[HSE06+D3(BJ)] trigonal MgSiN2 (magnesium silicon nitride) (P3m1): theoretical smallest direct gap = 2.865 eV; vs measured: MgSiN2 (Pna21): smallest direct gap 6.35 eV (film, optical transmittance)